Computed values

formula  symmetry  case  functional  remark  K0 [GPa]  experiment
Pd  Fm-3m  -  revPBE  -  151  bulk modulus = 180.8 GPa (fcc)
sphalerite ZnTe  -  -  AM05  -  47  bulk modulus = 51 GPa (cubic ZnS type, mean cation polyhedral modulus, equals crystal's by symmetry)
Bi2ZnB2O7  Pba2  -  PBE+D3  -  101  -
2H-ZnS  -  -  DFT (PBEsol)  -  79  bulk modulus = 76 GPa (single crystal)
half-Heusler GdPdBi  -  -  r²SCAN+D4  -  87  -
filled skutterudite CeFe4P12  -  -  revPBE+D3  -  184  bulk modulus = 162 GPa (filled skutterudite, high-pressure X-ray diffraction)
face-centered cubic Ir  -  -  PET-MAD, Reuss's bound at 300 K, on a structure that the potential relaxed and DFT didn't  -  271  bulk modulus = 364 GPa
α-Li2IrO3  C2/m  -  B3LYP, Reuss's bound, as under hydrostatic pressure  -  115  bulk modulus = 106 GPa (single crystal, synchrotron single-crystal XRD to 3.8 GPa)
Ti2CS MAX phase  -  -  DFT (r2SCAN)  -  190  bulk modulus = 191 GPa (MAX phase)
hcp Cd  -  -  PBE, Reuss's bound, as under hydrostatic pressure  -  38  bulk modulus = 46 GPa (hcp, isothermal)
hcp Lu  -  -  MS2  -  52  bulk modulus = 47.6 GPa (CRC handbook value)
siderite (FeCO3)  R-3c  -  AM05  -  117  bulk modulus = 117 GPa
chalcopyrite AgGaSe2  -  -  B3LYP  -  47  bulk modulus = 65 GPa (chalcopyrite)
stibnite-type Bi2S3  -  on the r2SCAN+rVV10 structure  RPA  Reuss's bound; only a stand-in for this quantity  36  bulk modulus = 36.6 GPa (pressure-volume equation of state)
orthorhombic InVO4  -  -  SCAN, Reuss's bound, as under hydrostatic pressure  -  82  bulk modulus = 69 GPa (CrVO4-type)
InNbO4  P2/c  -  AM05  -  171  bulk modulus = 179 GPa (wolframite)